{"compound": "orthorhombic KMn2F6", "space_group": "Imma", "method": "PBE+U", "length of lattice vector a [Å]": 7.472, "cell parameter along the b axis [Å]": 7.858, "unit cell dimension c [Å]": 10.32}
{"compound": "monoclinic Ni2InSb", "space_group": "P2_1", "system": "under 4 GPa", "method": "GGA-PBE", "length of lattice vector a [Å]": 4.944, "cell parameter along the b axis [Å]": 5.114, "unit cell dimension c [Å]": 5.147, "density [g/cm^3]": 9.075, "mean nearest-neighbour (NN) spacing [Å]": 2.587, "smallest first-neighbour distance of indium [Å]": 2.604}
{"compound": "NaLi2VF8", "space_group": "Cmcm", "method": "PBE+U", "length of lattice vector a [Å]": 7.075, "cell parameter along the b axis [Å]": 13.81, "unit cell dimension c [Å]": 6.685}
{"compound": "Ag2CO3", "space_group": "P21/m", "system": "-0.8% uniaxial strain along [010]", "method": "r²SCAN", "length of lattice vector a [Å]": 3.175, "cell parameter along the b axis [Å]": 9.581, "unit cell dimension c [Å]": 4.934, "density [g/cm^3]": 6.113, "mean nearest-neighbour (NN) spacing [Å]": 1.598, "smallest first-neighbour distance of oxygen [Å]": 1.287, "measured": "Ag2CO3 (P21/m): a = 4.852, b = 9.549, c = 3.254 Å (295 K, synchrotron X-ray powder diffraction, on the paper's own axes); unstrained Ag2CO3 (monoclinic, P21/m): density = 6.077 g/cm³ (293 K)"}